Calculated properties

* trigonal CdZnSSe in P3m1, neutral sulfur vacancy defect, 36 atoms per supercell, pure elements as reference: PBE+D3(BJ) (remark: doubtful: it includes the strain energy of another functional's geometry) energy of formation 3.21 eV
* Sc2InN3 in Immm: HSE06 hybrid DFT calculated band gap Eg 2.28 eV
* rhombohedral BiSbSeTe2 in R3m: HSE06@PBE (remark: doubtful: the gap is so narrow that the bands may be crossed or inverted) calculated min. direct gap 0.041 eV
* trigonal CuFeOSe in P3m1, (11-20) surface plane, d_slab = 7.0 Å: r2SCAN meta-GGA (remark: not the ground state; doubtful: it includes the strain energy of another functional's geometry) surface energy per unit area 0.11 J/m2
* cubic Au2Bi in Fd-3m, neutral bismuth vacancy defect, gold-rich, 24 atoms/cell: MS2 (remark: doubtful: it includes the strain energy of another functional's geometry) energy of formation 1.30 eV
* NbSiAs in P4/nmm, (100) surface, 7.0 Å film: PET-MAD-S 1.6 (machine-learned potential) surface energy per unit area 2.00 J/m2
* orthorhombic Cd2SnO4 in Pbam: HSE06 hybrid DFT calculated widest gap in the density of states around EF 1.847 eV, calculated HOMO-LUMO energy gap ΔEHL 1.847 eV
* δ-Al3Ni2, gallium substituting for aluminum (6-fold site), sublattice concentration 1/18: DFT (PBEsol) density of states N(E) averaged over approximately EF ± 0.4 eV 0.291 states/eV per atom
* orthorhombic TiCrH in Amm2, (110) surface plane, d_slab = 7.5 Å: DFT (PBEsol) (remark: doubtful) density of states N(E) averaged over approximately EF ± 0.2 eV 0.859 states/eV per atom
* monoclinic Pd8Sn3PbGe4 in Cm: PET-OMAD-S (machine-learned potential) mean atomic volume 17.5 Å3/atom
* tetragonal AsF5 in I4/m: PBE+D3(BJ) highest Gamma-point phonon wavenumber of the calculated cell 745.8 cm⁻¹
* zinc-blende GaP in F-43m, (110) surface plane, d_slab = 11.7 Å: HSE06@PBE ionization potential (IP) 5.76 eV [lab value: ionisation energy 5.95 eV ((110) face)]
* zinc-blende InP in F-43m, (110) surface plane, d_slab = 4.2 Å: DFT-LDA calculated min. direct gap 1.739 eV [lab value: bulk InP (F-43m): band gap 1.34 eV (298 K)]
* gray As in R-3m: DFT (PBEsol) (remark: doubtful) density of states N(E) averaged over approximately EF ± 0.4 eV 0.118 states/eV per atom
* tetragonal HfZrSiGeO8 in I-4: DFT (PBE) (remark: doubtful) hole effective mass (harmonic mean over directions) 1.536 m₀
* tetragonal MnCoAs in P4/nmm, (100) surface plane, d_slab = 9.0 Å: PET-OMat-S (machine-learned potential) surface energy per unit area 1.43 J/m2